Calculated properties

When indium oxide (In₂O₃) (space group Cmc2₁) is calculated with rSCAN (remark: doubtful: it includes the strain energy of another functional's geometry), the formation energy is -1.51 eV per atom. Experiment gives In2O3 (Ia-3) a formation enthalpy of -925.8 kJ/mol (298 K, Kubaschewski thermochemical tables).
When Sc5BiSe4 (space group Immm) (+1% biaxial strain in the (001) plane) is calculated with r2SCAN meta-GGA, the longest distance from Bi to its first shell of neighbours is 2.943 Å and the strain normal to the (001) plane is -0.766 %.
When Pb₃CdSe₂Te₂ (space group R3̄m) (biaxial ε∥ = -0.75%, (112̄0) plane) is calculated with GGA-PBEsol, the hole mass (harmonic mean over directions) is 0.393 m_e, the energy relative to the unstrained cell is 0.801 meV/atom and the mean in-plane stress, positive in tension is -0.557 GPa.
When tungsten silicide (WSi) (space group P4/nmm) is calculated with MACE-MPA-0 (machine-learned potential), the volume is 14.2 Å³ per atom.
We ran r2SCAN meta-GGA on hafnium niobium aluminum nitride (HfNb₅AlN₇) (space group I4mm) and found that its density of states within about 0.4 eV of the Fermi level is 0.336 states/eV per atom.
When AlGeTaO₆ (space group P4₂nm) is calculated with HSE06 hybrid DFT, the volume is 9.9 Å³ per atom.
We ran GGA-PBEsol on MoPdS4 (space group P21/c) and found that its lowest optical phonon at the zone centre (negative if imaginary) is 97.63 cm⁻¹.
When Cs₂Rb₂Mg₄Sb₃As (space group I4mm) (cell parameters taken from Cs₂K₂Mg₄Sb₃As) is calculated with MVS, the hole mass (harmonic mean over directions) is 0.609 m_e.
We ran optB86b-vdW on PbMg2SeTe2 (space group Cm) and found that its calculated smallest direct gap is 1.910 eV.
When cubic PbHfO3 (space group Pm-3m) is calculated with evGW0@r2SCAN, the calculated band gap is 2.96 eV. Experimentally, PbHfO3 (perovskite, Pbam) has a band gap of 3.4 eV (optical measurement).
When intermetallic LaCoZn₃ (space group Pm3̄m) is calculated with DFT-LDA, the net magnetic moment is 0.00 μB per atom.
We ran optPBE-vdW on Cd4SeSTe2 (space group Aem2) and found that its hole mass (harmonic mean over directions) is 0.161 m_e, its shear modulus (Hill average) is 13.29 GPa, its Young's modulus (Hill average) is 35.98 GPa, its Poisson's ratio (Hill average) is 0.353 and its longitudinal speed of sound in a polycrystal is 3.338 km/s.